Simulation summary

Ga₄Zr (P4/mmm) by DFT-r2SCAN -> shear modulus G 44 GPa, elastic modulus 114 GPa
Cd₂InPd (P6₃/mmc) by DFT-r2SCAN -> shear modulus G 31 GPa, elastic modulus 82 GPa
TaNiTe2 (Pmna) by DFT-r2SCAN -> shear modulus G 15 GPa, elastic modulus 40 GPa
Co6O7 (R-3m) by r²SCAN+U+rVV10 -> shear modulus G 65 GPa, elastic modulus 166 GPa
CoF₁₂LiMg₄ (P2₁2₁2) by DFT-r2SCAN -> shear modulus G 39 GPa, elastic modulus 102 GPa
CoLaSi (P2₁3) by DFT-r2SCAN -> shear modulus G 28 GPa, elastic modulus 76 GPa
CsCuS₂SeTi (C222₁) by r²SCAN+rVV10 -> shear modulus G 13 GPa, elastic modulus 33 GPa
CsCuO₃Sn (C2/c) by r²SCAN+rVV10 -> shear modulus G 12 GPa, elastic modulus 32 GPa
CsS₄Ta₃Te₂ (Amm2) by DFT-r2SCAN -> shear modulus G 19 GPa, elastic modulus 49 GPa
tetragonal O₄ReTl by DFT-r2SCAN -> shear modulus G 8 GPa, elastic modulus 22 GPa
S₃Sr₂Y (I4/mmm) by r²SCAN+rVV10 -> shear modulus G 43 GPa, elastic modulus 107 GPa
Hf2ZnSbAs2 (P-4m2) by DFT (LDA) -> shear modulus G 56 GPa, elastic modulus 146 GPa
tetragonal LaVO4 (I41/amd) by r²SCAN+U -> shear modulus G 35 GPa, elastic modulus 95 GPa
KZr8Ga2Si4As2 (Cmmm) by DFT-r2SCAN -> shear modulus G 39 GPa, elastic modulus 103 GPa
N₅Ti₂W₃ (C2/m) by DFT-r2SCAN -> shear modulus G 179 GPa, elastic modulus 452 GPa
BiTaSe2 (P-6m2) by r²SCAN+rVV10 -> shear modulus G 20 GPa, elastic modulus 56 GPa
Au₂O₆Te (P2₁/c) by r²SCAN+D4 -> shear modulus G 56 GPa, elastic modulus 145 GPa
H₅Li₄Rh (I4/m) by DFT-r2SCAN -> shear modulus G 39 GPa, elastic modulus 92 GPa
ThCu4Ag (F-43m) by DFT-r2SCAN -> shear modulus G 45 GPa, elastic modulus 121 GPa
Ca₃CoLiO₆ (R-3c) by DFT-r2SCAN -> shear modulus G 62 GPa, elastic modulus 160 GPa
Ni5B2 (C2/c) by DFT-r2SCAN -> shear modulus G 86 GPa, elastic modulus 232 GPa
O₄₀Si₈Sr₂₃Xe (P4) by DFT-r2SCAN -> shear modulus G 50 GPa, elastic modulus 123 GPa
CuTe (R3m) by r²SCAN+rVV10 -> shear modulus G 8 GPa, elastic modulus 23 GPa
Ba6Ta5O18 (R-3m) by DFT-r2SCAN -> shear modulus G 70 GPa, elastic modulus 178 GPa
AlFO₃Ti (P4₂/m) by DFT-r2SCAN -> shear modulus G 83 GPa, elastic modulus 219 GPa
Cu₃Sn (P6₃/mmc) by DFT-r2SCAN -> shear modulus G 45 GPa, elastic modulus 119 GPa [experimental value: Cu3Sn (Pmmn): shear modulus 46.7 GPa (ultrasonic pulse-echo); Cu3Sn (phase not stated): Young's modulus 132 GPa]
CaNiGa3 (I4mm) by DFT-r2SCAN -> shear modulus G 34 GPa, elastic modulus 90 GPa
TiRh3Al2 (Cmme) by DFT-r2SCAN -> shear modulus G 94 GPa, elastic modulus 246 GPa
Al₂As₄GeZn (Cmc2₁) by DFT-r2SCAN -> shear modulus G 43 GPa, elastic modulus 108 GPa
MnGaSbO6 (P42nm) by r²SCAN+U -> shear modulus G 120 GPa, elastic modulus 305 GPa
Ho₃Ir₄Na₂Si₆Sn₄ (P4/mbm) by DFT-PBEsol -> shear modulus G 32 GPa, elastic modulus 87 GPa
Ba2HfSnO6 (Fm-3m) by r²SCAN+rVV10 -> shear modulus G 106 GPa, elastic modulus 264 GPa